Computed values

Task: estimate the r2SCAN+rVV10 result for PdNi2Al (P4/mmm).
Answer: magnetization M 0.2 Bohr magnetons per atom

Q: What does r2SCANh give for In4As2NP (Cm) (at 1 gigapascals)?
A: The computed energy gap is 0.2 eV.

Task: estimate the HSE result for ZnCdSSe (Cm) (at 1.5 gigapascals).
Answer: computed energy gap 2.2 eV
In experiments on Cd0.5Zn0.5S0.5Se0.5 (wurtzite, P63mc), the band gap is 2.43 eV (film, 300 K, optical transmission).

Q: What does r²SCAN give for Al2InGaN4 (Amm2)?
A: The average volume per atom is 12 Å³/atom.

Task: estimate the HSE06+D3 result for AuAlS2 (Pccm).
Answer: average volume per atom 23 Å³/atom

Task: estimate the WC result for ZrNbCO (P4/mmm) (in the unit cell of ZrNbCN).
Answer: average DOS within approximately ±0.2 eV of the Fermi level 0.388 states/eV per atom and Fermi velocity averaged over the Fermi surface 7.480 10⁵ m/s

Task: estimate the LC-ωPBE result for Rb2Li2OBr2 (I4/mmm).
Answer: computed lowest direct bandgap 8.593 eV

Task: estimate the r²SCAN result for Zr3AuN (Pm-3m).
Answer: computed energy gap 0.0 eV

Q: What does GGA-PBEsol give for Ti2TaGe2Si4 (C222)?
A: The electron-phonon resistivity at 300 K is 14 μΩ·cm.

Q: What does GGA-PBEsol give for YTi2Ru3 (P4/mmm) (remark: without LO-TO splitting)?
A: The highest optical phonon frequency at Γ is 351 cm⁻¹.

Q: What does PET-OMat-S (machine-learned potential) give for Ba2Mg2P2O (P6_3/mmc)?
A: The C44 is 38.47 GPa, the Poisson's ratio νH in the Hill approximation is 0.272, the speed of sound (longitudinal, polycrystalline) is 4.814 km s⁻¹, the vt (polycrystal) is 2.693 km s⁻¹ and the elastic Debye temperature θD is 308.2 K.

Q: What does LDA+U give for MnO (manganese(II) oxide) (Cmc2_1) (-1% (001) biaxial strain)?
A: The magnetization M is 0.0 Bohr magnetons per atom.

Q: What does OFR2 give for YZrF6 (Fm-3m) (+1.5% uniaxial strain along [110], other dimensions held)?
A: The average DOS within approximately ±0.2 eV of the Fermi level is 0.992 states/eV per atom.

Task: estimate the PET-OMat-S (machine-learned potential) result for Ti3Ru (Immm) (in the unit cell of Zr3Ru) (remark: without LO-TO splitting).
Answer: highest optical phonon frequency at Γ 165 cm⁻¹

Task: estimate the GGA-PBEsol result for beta-gallium oxide (+2.4% (100) biaxial strain).
Answer: strain energy per atom 8.555 meV atom⁻¹ and average in-plane stress (tensile positive) 5.353 GPa

Task: estimate the r2SCAN+D3(BJ) result for HfSnO4 (I-4m2).
Answer: computed energy gap 3.9 eV